We ran PET-MAD-S 1.6+D3(BJ) (machine-learned potential) on HgZn2S2Se (P3m1, no. 156) and found that its atomic volume is 22.3 A^3/atom. We ran GGA-PBEsol on CeRh3B (Pm-3m, no. 221) and found that its atomic volume is 14.6 A^3/atom. When it is measured, the volume is 14.56 Å³/atom (diffraction). When BaPbI (R-3m, no. 166) is calculated with SevenNet-l3i5+D3(BJ) (machine-learned potential), the atomic volume is 44.1 A^3/atom. When LaNiGa (P63/mmc, no. 194) is calculated with GGA-PBEsol, the atomic volume is 20.4 A^3/atom. As measured, LaNiGa (P21/c) has a volume of 20.64 Å³/atom (diffraction). We ran rVV10 on Hf3V2S10 (C2/m, no. 12) and found that its atomic volume is 20.9 A^3/atom. When La3Cu4Al2In2 (Fmm2, no. 42) is calculated with GGA-PBEsol, the atomic volume is 21.1 A^3/atom. We ran PET-MAD-S 1.6 (machine-learned potential) on Ta4In (C2/m, no. 12) and found that its atomic volume is 18.6 A^3/atom. We ran r2SCAN+D3(BJ)-ATM on Ag4Sn2Se5 (R-3m, no. 166) and found that its atomic volume is 24.9 A^3/atom. When TaPd8 (I4/mmm) is calculated with GGA-PBEsol, the atomic volume is 14.7 A^3/atom. When W2GeSi3 (P21/m) is calculated with GGA-PBEsol, the atomic volume is 13.7 A^3/atom. When Co8Si3Ge (Pm, no. 6) is calculated with GGA-PBEsol, the atomic volume is 10.5 A^3/atom. We ran TPSS on tetragonal cesium strontium chloride and found that its atomic volume is 36.9 A^3/atom. We ran PET-OMat-S (machine-learned potential) on Pt2Te (P63/mmc, no. 194) and found that its atomic volume is 19.9 A^3/atom. We ran GGA-PBEsol on Pd7In3 (C2/m) and found that its atomic volume is 15.9 A^3/atom. We ran r2SCAN+SOC on YZrZn2 (P4/mmm, no. 123) and found that its atomic volume is 20.3 A^3/atom. When rutile HfO2 (P42/mnm) is calculated with DFT-LDA, the atomic volume is 12.1 A^3/atom. Measurements on HfO2 (P21/c) find a volume of 11.53 Å³/atom (diffraction).